Simulation summary

* SiMnSe4 (space group C2/m): r²SCAN+rVV10 V/N 21 Å³/atom
* ordered Sn0.5Ge3.5C (space group I-4m2): r²SCAN V/N 19 Å³/atom
* Ta2MnIr2NiZn2 (space group P-4m2): r²SCAN V/N 14 Å³/atom
* C12H8AgN5O3 (space group C2): HSE06+D3 V/N 11 Å³/atom [observed: volume 11.46 Å³/atom (293 K, diffraction)]
* TaMoAsSb (space group Imm2): GGA-PBEsol V/N 18 Å³/atom
* ordered In0.75Ga0.25N (space group R-3m): r²SCAN V/N 12 Å³/atom
* RuAl2 (space group Fddd), -1% biaxial strain in the (001) plane: optB86b-vdW V/N 14 Å³/atom
* Nb8Ru (space group I4/mmm), uniaxially strained by -0.5% along [100]: GGA-PBEsol V/N 17 Å³/atom